When SrWO4 in R-3m is calculated with r2SCAN meta-GGA (remark: without LO-TO splitting), the highest Γ-point phonon frequency is 832 cm^-1. In the lab, SrWO4 (I41/a) shows a highest zone-centre phonon of 921 cm⁻¹ (room-temperature Raman scattering).